Computed values

## NiAl3 (Pnma)
r²SCAN results
remark: metallic, and in good metals electrons carry most of the heat
electronic thermal conductivity LσT at room temperature (Wiedemann–Franz): 53 W m⁻¹ K⁻¹
ratio of bulk modulus to shear modulus: 1.71
speed of sound (longitudinal): 7.44 km s⁻¹
sound velocity v_T (shear mode): 4.26 km s⁻¹
mean sound velocity v_m: 4.73 km s⁻¹
T_Debye: 581 K
κ_L,min: 1.5 W m⁻¹ K⁻¹

## Mg₁₂Nd (No. 139)
r²SCAN results
remark: metallic, and in good metals electrons carry most of the heat
electronic thermal conductivity LσT at room temperature (Wiedemann–Franz): 58 W m⁻¹ K⁻¹
ratio of bulk modulus to shear modulus: 1.29
speed of sound (longitudinal): 5.96 km s⁻¹
sound velocity v_T (shear mode): 3.68 km s⁻¹
mean sound velocity v_m: 4.06 km s⁻¹
T_Debye: 420 K
κ_L,min: 0.89 W m⁻¹ K⁻¹

## manganese tetraboride (No. 58)
r²SCAN results
remark: metallic, and in good metals electrons carry most of the heat
PBEsol Wiedemann-Franz electronic thermal conductivity κ_el at room temperature: 20 W m⁻¹ K⁻¹
ratio of bulk modulus to shear modulus: 1.06
speed of sound (longitudinal): 11.8 km s⁻¹
sound velocity v_T (shear mode): 7.63 km s⁻¹
mean sound velocity v_m: 8.37 km s⁻¹
T_Debye: 1291 K
κ_L,min: 4.0 W m⁻¹ K⁻¹
experiment: MnB4 (monoclinic, P21/c): Debye temperature = 1095 K (calorimetric, thermal-relaxation calorimetry)

## nickel digermanide (No. 64)
r²SCAN results
remark: metallic, and in good metals electrons carry most of the heat
electronic thermal conductivity LσT at room temperature (Wiedemann–Franz): 43 W m⁻¹ K⁻¹
ratio of bulk modulus to shear modulus: 2.46
speed of sound (longitudinal): 5.01 km s⁻¹
sound velocity v_T (shear mode): 2.57 km s⁻¹
mean sound velocity v_m: 2.88 km s⁻¹
T_Debye: 349 K
κ_L,min: 0.94 W m⁻¹ K⁻¹

## SnPd₆Nb (No. 123)
r²SCAN results
remark: metallic, and in good metals electrons carry most of the heat
electronic thermal conductivity LσT at room temperature (Wiedemann–Franz): 20 W m⁻¹ K⁻¹
ratio of bulk modulus to shear modulus: 2.55
speed of sound (longitudinal): 4.99 km s⁻¹
sound velocity v_T (shear mode): 2.53 km s⁻¹
mean sound velocity v_m: 2.84 km s⁻¹
T_Debye: 338 K
κ_L,min: 0.89 W m⁻¹ K⁻¹

## ScMn2Al5 (I4/mmm)
r²SCAN results
remark: metallic, and in good metals electrons carry most of the heat
PBEsol Wiedemann-Franz electronic thermal conductivity κ_el at room temperature: 33 W m⁻¹ K⁻¹
ratio of bulk modulus to shear modulus: 1.03
speed of sound (longitudinal): 7.10 km s⁻¹
sound velocity v_T (shear mode): 4.62 km s⁻¹
mean sound velocity v_m: 5.06 km s⁻¹
T_Debye: 605 K
κ_L,min: 1.5 W m⁻¹ K⁻¹

## CuRuNiNb (No. 47)
r²SCAN results
remark: metallic, and in good metals electrons carry most of the heat
electronic thermal conductivity LσT at room temperature (Wiedemann–Franz): 58 W m⁻¹ K⁻¹
ratio of bulk modulus to shear modulus: 2.25
speed of sound (longitudinal): 6.06 km s⁻¹
sound velocity v_T (shear mode): 3.20 km s⁻¹
mean sound velocity v_m: 3.58 km s⁻¹
T_Debye: 451 K
κ_L,min: 1.2 W m⁻¹ K⁻¹

## Hf2CSb (P63/mmc)
r²SCAN results
remark: metallic, and in good metals electrons carry most of the heat
electronic thermal conductivity LσT at room temperature (Wiedemann–Franz): 32 W m⁻¹ K⁻¹
ratio of bulk modulus to shear modulus: 2.46
speed of sound (longitudinal): 4.49 km s⁻¹
sound velocity v_T (shear mode): 2.30 km s⁻¹
mean sound velocity v_m: 2.58 km s⁻¹
T_Debye: 297 K
κ_L,min: 0.76 W m⁻¹ K⁻¹